crystal; space group; system; method; remark; result; observed
MoW2Ta2N5; P3m1; +1.6% uniaxial strain along [0001]; r2SCAN; -; "density of states within about 0.2 eV of the Fermi energy 0.424 states/eV per atom; strain-induced change in total energy 4.377 meV per atom; axial stress under uniaxial loading (tensile positive) 8.533 GPa"; -
B2 ReTi; -; -; SevenNet-0 (machine-learned potential); -; volume 15 Å^3/atom; volume = 15.16 Å³/atom (diffraction)
BiNa2Cs; Fm-3m; -; AM05; -; "G_VRH 7.90 GPa; isotropic Young's modulus in the Voigt–Reuss–Hill (VRH) scheme 20.21 GPa; second-order elastic constant C11 30.37 GPa; second-order elastic constant C12 7.64 GPa; second-order elastic constant C44 6.17 GPa; Poisson's ratio (Hill) 0.279"; -
ordered Ga0.5Al0.5N; R-3m; at 12 GPa; HSE06; -; theoretical bandgap energy 4.2 eV; -
Nb2WMoC4; Cm; -; SOGGA11; -; E_form -0.4 eV atom⁻¹; -
Al3RhMg2; P63/mmc; -; LDA; doubtful: it includes the strain energy of another functional's geometry; E_form -0.4 eV atom⁻¹; -
CdMgGe2As4; I-4; -1% uniaxial strain along [100]; HSE06; -; theoretical bandgap energy 1.1 eV; -
Y2Ga2BN5; Imm2; -; PBEsol; doubtful; hole effective mass (harmonic mean over directions) 1.037 m_e; -
CrNb5; Cmmm; -; PBEsol; -; E_form 0.1 eV atom⁻¹; -
Sn2Si3; Imm2; -; optB88-vdW; -; E_form 0.2 eV atom⁻¹; -
cubic calcium metasilicate perovskite; -; -; LDA; -; volume 9 Å^3/atom; CaSiO3 (P-1): volume = 13.36 Å³/atom (diffraction)
C40 vanadium disilicide; -; -; PET-OMat-S (machine-learned potential); -; E_form -0.5 eV atom⁻¹; formation enthalpy = -122 kJ/mol (298 K, Knudsen effusion mass spectrometry)
ordered Mg0.6Zn0.4Te; I-4m2; +2.25% uniaxial strain along [001]; r2SCAN; -; static relative permittivity 9; -
AgPtHf; I4mm; -; r2SCAN; -; "second-order elastic constant C13 110.8 GPa; second-order elastic constant C33 252.0 GPa; second-order elastic constant C44 71.33 GPa; Poisson's ratio (Hill) 0.324"; -
HfAsSb; P4/nmm; -; PET-MAD-S 1.6 (machine-learned potential); -; min. optical phonon freq. at Γ (imag. as negative) 52.48 1/cm; -
In4GaP4Bi; Imm2; -; LDA; -; density of states within about 0.2 eV of the Fermi energy 0.074 states/eV per atom; -
NbHf; Fd-3m; -; HSE06; -; volume 20 Å^3/atom; -
B2Cl3I3; Pm; at 1.5 GPa; rVV10; -; min. optical phonon freq. at Γ (imag. as negative) 32.58 1/cm; -
PbSn2GeSe2Te2; Pm; +1.6% biaxial strain in the (001) plane; HISS; -; theoretical E_g^dir 0.868 eV; -
PdNb4; C2/m; -; HSE06; -; min. optical phonon freq. at Γ (imag. as negative) 75.94 1/cm; -
V3Nb3Hf2S12; P1; -; PBEsol; -; "aggregate shear-wave velocity V_S 2.897 km s⁻¹; Debye characteristic temperature from elastic data 355.8 K"; -
SnBe2GeP4; I-4; -1% biaxial strain in the (001) plane; PBEsol; -; volume 18 Å^3/atom; -
Al3Cu2Nb; P4/mmm; -; r2SCAN; -; volume 14 Å^3/atom; -
Nb4Se3S; P-6m2; -; PET-OMAD-S (machine-learned potential); -; bulk elastic modulus 153 GPa; -